Simulation summary

* Sr2CuRuO6 (P21/m): r2SCAN formation energy -1.88 eV/atom
* AgV2O6 (C2/c): r2SCAN+U formation energy -1.84 eV/atom
* sodium bismuth sulfide (NaBiS2) (C2/c): r2SCAN formation energy -0.86 eV/atom
* SnTaS3 (P-1): r2SCAN+rVV10 formation energy -0.91 eV/atom
* Re2Al2GeSi (Amm2): r2SCAN formation energy -0.34 eV/atom
* CuMnSe2 (R3m): r2SCAN formation energy -0.56 eV/atom
* tantalum triselenide (TaSe3) (P21/m): r2SCAN+D4 formation energy -0.76 eV/atom
* KNi2TiO3(AsO4) (R-3): r2SCAN+U+rVV10 formation energy -2.00 eV/atom
* Cs3KAu2Br2 (P4/mmm): r2SCAN+rVV10 formation energy -1.17 eV/atom
* Li3CuF6 (R-3): r2SCAN+U formation energy -2.57 eV/atom
* Ga4Al12SiAs15 (I-43m): r2SCAN formation energy -0.52 eV/atom
* BaVO2(PO4) (P21/c): r2SCAN formation energy -2.83 eV/atom
* MoTe2 (P-62c): r2SCAN formation energy -0.29 eV/atom [measured: MoTe2 (P21/m): formation enthalpy = -84 kJ/mol (powder, 298.15 K, quoted from O'Hare and Hope)]
* chalcopyrite-ordered InGaAs2: HSE06 formation energy -0.39 eV/atom
* Lu2RuAl (Fm-3m): r2SCAN formation energy -0.45 eV/atom
* actinium dihydride (AcH2) (Fm-3m), nonmagnetic calculation: r2SCAN+rVV10 formation energy -0.70 eV/atom
* Li5GaGe2O8 (P21): r2SCAN formation energy -2.14 eV/atom
* Hf4C3Sb2 (P-3m1): r2SCAN+rVV10 formation energy -0.91 eV/atom
* Zr3Pb2B4 (P-6m2): r2SCAN formation energy -0.72 eV/atom
* rhombohedral lanthanum aluminate: r2SCAN formation energy -3.62 eV/atom [measured: formation enthalpy = -1801.6 kJ/mol (perovskite, 298 K)]
* LiLa2BiO6 (P21/c): r2SCAN formation energy -2.57 eV/atom
* Cs2SiTe3 (C2/m): r2SCAN formation energy -0.86 eV/atom
* La4Sb2O (I4/mmm): r2SCAN+rVV10 formation energy -1.75 eV/atom
* KSr3Ir2Ta2O12 (P42/n): PBEsol formation energy -2.37 eV/atom
* NiPtPb3 (Pnma): PBEsol formation energy -0.03 eV/atom
* Tl3Ga5O12 (P21): r2SCAN formation energy -1.56 eV/atom
* Mg2ZnO3 (I4/mmm): r2SCAN formation energy -2.51 eV/atom
* Ga4AlN5 (I-4): r2SCAN+rVV10 formation energy -0.90 eV/atom
* Sc2HfN3 (P4/nmm): LAK formation energy -1.99 eV/atom
* RbSr3Cu12O16 (C2/m): HSE06 formation energy -1.11 eV/atom
* Sr2CuTeF3 (P4/nmm): r2SCAN formation energy -3.02 eV/atom
* Pb2Si23O47(O2) (P1): r2SCAN formation energy -2.84 eV/atom